Within r2SCAN+U, orthorhombic GaCu3O6 [Ibca, orthorhombic] is found to have a largest atomic moment of 0.91 μB, a magnetisation of 0.00 T and a lead of parallel spins over the best other order of -12.9 meV per magnetic atom.
Within r²SCAN, FeBe4Ge [F-43m] is found to have a bulk modulus of 161 GPa.
Within r²SCAN, LaYCo2C2 [P42/mcm] is found to have a shear modulus of 46 GPa and a Young's modulus of 123 GPa.
Within r²SCAN, orthorhombic Ga2BiOF7 [Imm2, orthorhombic] is found to have a formation energy of -2.6 eV per atom.
Within r2SCAN+U, orthorhombic InCu3O6 [Cmmm, orthorhombic] is found to have a volume of 10 Å³ per atom.
rhombohedral Ir6Ge [R-3, rhombohedral] was studied in r²SCAN, where its magnetic moment equals 0.0 μB per atom.
Within r²SCAN, tetragonal Al3Mo2Sr3 [P4/nmm, tetragonal] (remark: the magnetic order is undecided) is found to have a magnetic moment of 0.0 μB per atom.
orthorhombic FeMnP was studied in r²SCAN, where its volume equals 12 Å³ per atom.
monoclinic Zr5O3 [C2, monoclinic] was studied in r²SCAN, where its volume equals 16 Å³ per atom.
Within r2SCAN+rVV10, YMoSe3 [P-1] is found to have a density of 5.92 g/cm³, an energy above competing phases of 98 meV/atom, a cohesive energy of 5.03 eV/atom and a states at Fermi level of 0.11 per eV per atom.
Within HSE06, rock-salt RbF [Fm-3m] is found to have a theoretical least direct gap of 7.91 eV. In the lab, it shows a band gap of 10.3 eV (NaCl structure).
Within a learned potential, on a structure that the potential relaxed and DFT didn't, CsAlCl3 [R-3m] is found to have a volume by a learned potential, on a structure that it relaxed and DFT didn't of 34.15 Å³ per atom, a formation energy by a learned potential, on a structure that it relaxed and DFT didn't of -1.958 eV per atom and an energy above rivals by a learned potential, on a structure that it relaxed and DFT didn't of 57 meV per atom.
monoclinic Ta3SiBi2 [C2/m, monoclinic] was studied in r2SCAN+rVV10, where its formation energy equals -0.2 eV per atom.
hexagonal Li2CaCrC2H2 [P6_3/mmc, hexagonal] was studied in r²SCAN, where its volume equals 11 Å³ per atom.
Within HSE06, rhombohedral NaAlC2O6 [R-3, rhombohedral] is found to have a theoretical least direct gap of 7.52 eV, a density of 2.86 g/cm³ and an energy above competing phases of -69 meV/atom.
Within r2SCAN+rVV10, rhombohedral InCd2NaS4 [R32, rhombohedral] is found to have a theoretical band gap of 2.0 eV.
Within evGW0, tetragonal RbSiNH4F14 [I-4, tetragonal] is found to have a theoretical band gap of 11.4 eV.
Within r2SCAN+U, monoclinic VZn3O5 [P2_1, monoclinic] (remark: the magnetic order is undecided) is found to have a largest atomic moment of 1.57 μB, a magnetisation of 0.12 T and a lead of parallel spins over the best other order of 0.0 meV per magnetic atom.
monoclinic GaCuCs2At6 [Cm, monoclinic] was studied in HSE06, where its theoretical band gap equals 1.1 eV.
YScB2O6 [P-1] was studied in r²SCAN, where its shear modulus equals 98 GPa and its Young's modulus equals 248 GPa.
orthorhombic MoInMnO4 [Imma, orthorhombic] was studied in r2SCAN+U, where its largest atomic moment equals 4.20 μB, its magnetisation equals 0.00 T and its lead of parallel spins over the best other order equals -69 meV per magnetic atom.
monoclinic AlLiHO [P2/m, monoclinic] was studied in r2SCAN+rVV10, where its formation energy equals -1.6 eV per atom.
Within r2SCAN+U, monoclinic HfMnLaO5 [P2_1, monoclinic] is found to have a volume of 13 Å³ per atom.
Within r²SCAN, Y2BeO4 [I4/mmm] is found to have a volume of 10 Å³ per atom. Measurements on Y2BeO4 (Pnma) find a volume of 12.98 Å³/atom (diffraction).